We ran PBE+U on GdZr2F11 (Ibam) and found that its average volume per atom is 15.3 Å3/atom.
We ran PBE on BaSr2Nb3O9 (P4/mmm) (+1.6% biaxial strain in the (110) plane) and found that its average volume per atom is 13.9 Å3/atom.
When face-centered cubic Sn is calculated with r2SCAN, the average volume per atom is 27.3 Å3/atom. Experimentally, Sn (I41/amd) has a volume of 27.05 Å³/atom (diffraction).
We ran PET-OMat-S (machine-learned potential) on Cd4Ga2O7 (P63/mmc) and found that its average volume per atom is 14.3 Å3/atom.
We ran PBEsol on In5GaAs2P4 (P1) (ε_[010] = -1%, uniaxial) and found that its average volume per atom is 25.2 Å3/atom.
When ordered Al0.625In0.125Ga0.25Sb0.25As0.75 (Pm) (ε_[010] = +2%, uniaxial) is calculated with PBE+rVV10L, the average volume per atom is 25.8 Å3/atom.
When MnFeCo3Ni3 (Pmmm) is calculated with PBE (remark: doubtful), the average volume per atom is 11.2 Å3/atom.
When ordered ZnS0.2Se0.6Te0.2 (Imm2) is calculated with r2SCAN+rVV10, the average volume per atom is 22.9 Å3/atom.
When CaZn2Sb2 (P-3m1) is calculated with r2SCAN, the average volume per atom is 25.6 Å3/atom. As measured, it has a volume of 25.50 Å³/atom (diffraction).
When NbW2VSi5 (Cm) is calculated with PBEsol, the average volume per atom is 13.8 Å3/atom.
When Cs6OCl4 (R-3c) (+2% biaxial strain parallel to (0001)) is calculated with PET-OMat-S+D3(BJ) (machine-learned potential), the average volume per atom is 39.8 Å3/atom. Experimentally, unstrained Cs6OCl4 (R-3c) has a volume of 38.18 Å³/atom (diffraction).
When TiSn3S4Se4 (C2/m) is calculated with r2SCAN, the average volume per atom is 24.7 Å3/atom.